Simulation summary

TmCu4Ag (space group F-43m) by r²SCAN => modulus of rigidity (G) 44.9 GPa, Young modulus 120 GPa, Poisson ratio (ν) 0.34, mass per unit volume 10.2 g cm⁻³, bulk modulus of elasticity 124 GPa, universal anisotropy index A^U 0.00
intermetallic Mg2PdAu6 (space group C2/m, No. 12) by r²SCAN => modulus of rigidity (G) 33.0 GPa, Young modulus 91.3 GPa, Poisson ratio (ν) 0.38, mass per unit volume 14.5 g cm⁻³, bulk modulus of elasticity 130 GPa, universal anisotropy index A^U 0.87
scandium iridium silicide (ScIrSi3) (space group I4mm, No. 107) by r²SCAN => modulus of rigidity (G) 47.4 GPa, Young modulus 128 GPa, Poisson ratio (ν) 0.35, mass per unit volume 6.60 g cm⁻³, bulk modulus of elasticity 136 GPa, universal anisotropy index A^U 0.20
intermetallic Nb3Mo2Ir (space group Cmmm, No. 65) by r²SCAN => modulus of rigidity (G) 101 GPa, Young modulus 265 GPa, Poisson ratio (ν) 0.32, mass per unit volume 11.1 g cm⁻³, bulk modulus of elasticity 241 GPa, universal anisotropy index A^U 0.31
Sc2AsS (space group P6_3/mmc, No. 194) by r²SCAN => modulus of rigidity (G) 63.2 GPa, Young modulus 155 GPa, Poisson ratio (ν) 0.23, mass per unit volume 4.21 g cm⁻³, bulk modulus of elasticity 95.4 GPa, universal anisotropy index A^U 0.08
yttrium ruthenium silver carbide (Y2RuAgC) (space group P4/mmm, No. 123) by r²SCAN => modulus of rigidity (G) 58.9 GPa, Young modulus 151 GPa, Poisson ratio (ν) 0.28, mass per unit volume 6.87 g cm⁻³, bulk modulus of elasticity 112 GPa, universal anisotropy index A^U 1.8
V4W4Mo3 (space group C2/m) by r²SCAN => modulus of rigidity (G) 99.4 GPa, Young modulus 265 GPa, Poisson ratio (ν) 0.33, mass per unit volume 12.5 g cm⁻³, bulk modulus of elasticity 263 GPa, universal anisotropy index A^U 0.35
intermetallic Sr2Ni2Ag (space group Immm, No. 71) by r²SCAN => modulus of rigidity (G) 21.7 GPa, Young modulus 57.6 GPa, Poisson ratio (ν) 0.33, mass per unit volume 6.02 g cm⁻³, bulk modulus of elasticity 54.1 GPa, universal anisotropy index A^U 1.1
K5Pu3O12 (space group P-62m) by r²SCAN => modulus of rigidity (G) 26.1 GPa, Young modulus 66.5 GPa, Poisson ratio (ν) 0.28, mass per unit volume 5.46 g cm⁻³, bulk modulus of elasticity 45.7 GPa, universal anisotropy index A^U 1.7
La2NSe (space group R-3m) by r²SCAN => modulus of rigidity (G) 46.7 GPa, Young modulus 120 GPa, Poisson ratio (ν) 0.29, mass per unit volume 6.67 g cm⁻³, bulk modulus of elasticity 95.1 GPa, universal anisotropy index A^U 0.50
intermetallic Sc2ZrIr (space group Cmcm, No. 63) by r²SCAN => modulus of rigidity (G) 27.8 GPa, Young modulus 75.1 GPa, Poisson ratio (ν) 0.35, mass per unit volume 7.30 g cm⁻³, bulk modulus of elasticity 83.5 GPa, universal anisotropy index A^U 1.7
CaGaAl2 (space group Pnma) by r²SCAN => modulus of rigidity (G) 38.5 GPa, Young modulus 94.4 GPa, Poisson ratio (ν) 0.23, mass per unit volume 3.12 g cm⁻³, bulk modulus of elasticity 57.1 GPa, universal anisotropy index A^U 0.25
gold tin antimonide (Au3Sn2Sb2) (space group C2/m, No. 12) by r2SCAN+rVV10 => modulus of rigidity (G) 21.0 GPa, Young modulus 58.0 GPa, Poisson ratio (ν) 0.38, mass per unit volume 10.6 g cm⁻³, bulk modulus of elasticity 80.4 GPa, universal anisotropy index A^U 0.86
C6H15AgF6N3P (space group P-1, No. 2) by r2SCAN+rVV10 => modulus of rigidity (G) 7.5 GPa, Young modulus 20.0 GPa, Poisson ratio (ν) 0.33, mass per unit volume 2.34 g cm⁻³, bulk modulus of elasticity 18.3 GPa, universal anisotropy index A^U 0.45
intermetallic Cr8Fe (space group I4/mmm, No. 139) by r²SCAN => modulus of rigidity (G) 122 GPa, Young modulus 272 GPa, Poisson ratio (ν) 0.11, mass per unit volume 6.87 g cm⁻³, bulk modulus of elasticity 117 GPa, universal anisotropy index A^U 0.05
Sc6CS2 (space group P2_1/c, No. 14) by r²SCAN => modulus of rigidity (G) 52.1 GPa, Young modulus 129 GPa, Poisson ratio (ν) 0.24, mass per unit volume 3.41 g cm⁻³, bulk modulus of elasticity 80.9 GPa, universal anisotropy index A^U 0.25
intermetallic Ca2Pd6Sn (space group C2/m, No. 12) by r²SCAN => modulus of rigidity (G) 33.2 GPa, Young modulus 90.3 GPa, Poisson ratio (ν) 0.36, mass per unit volume 8.10 g cm⁻³, bulk modulus of elasticity 106 GPa, universal anisotropy index A^U 0.58
intermetallic Ba8Ga7 (space group P2_13, No. 198) by r²SCAN => modulus of rigidity (G) 12.9 GPa, Young modulus 32.6 GPa, Poisson ratio (ν) 0.27, mass per unit volume 4.78 g cm⁻³, bulk modulus of elasticity 23.4 GPa, universal anisotropy index A^U 0.00
scandium gold nitride (Sc7Au3N2) (space group Cmmm, No. 65) by r²SCAN => modulus of rigidity (G) 63.6 GPa, Young modulus 163 GPa, Poisson ratio (ν) 0.28, mass per unit volume 7.56 g cm⁻³, bulk modulus of elasticity 123 GPa, universal anisotropy index A^U 0.32
BaTa(PO4)2 (space group C2/m) by r²SCAN => modulus of rigidity (G) 31.7 GPa, Young modulus 81.9 GPa, Poisson ratio (ν) 0.29, mass per unit volume 4.81 g cm⁻³, bulk modulus of elasticity 57.2 GPa, universal anisotropy index A^U 1.2
intermetallic V6RuIr (space group Amm2, No. 38) by r²SCAN => modulus of rigidity (G) 107 GPa, Young modulus 280 GPa, Poisson ratio (ν) 0.31, mass per unit volume 9.40 g cm⁻³, bulk modulus of elasticity 247 GPa, universal anisotropy index A^U 0.37
intermetallic Ru3Pt (space group P-6m2, No. 187) by r²SCAN => modulus of rigidity (G) 149 GPa, Young modulus 385 GPa, Poisson ratio (ν) 0.30, mass per unit volume 14.8 g cm⁻³, bulk modulus of elasticity 314 GPa, universal anisotropy index A^U 0.28
rubidium manganese fluoride (RbMnF4) (space group P2_1/c, No. 14) by r2SCAN+U => modulus of rigidity (G) 21.8 GPa, Young modulus 55.7 GPa, Poisson ratio (ν) 0.28, mass per unit volume 3.90 g cm⁻³, bulk modulus of elasticity 41.0 GPa, universal anisotropy index A^U 0.93; vs expt.: bulk modulus 49 GPa (powder, 295 K, energy-dispersive X-ray diffraction under pressure)
C13H14N2O4 (space group P21) by r2SCAN+rVV10 => modulus of rigidity (G) 4.7 GPa, Young modulus 12.8 GPa, Poisson ratio (ν) 0.36, mass per unit volume 1.53 g cm⁻³, bulk modulus of elasticity 14.9 GPa, universal anisotropy index A^U 4.6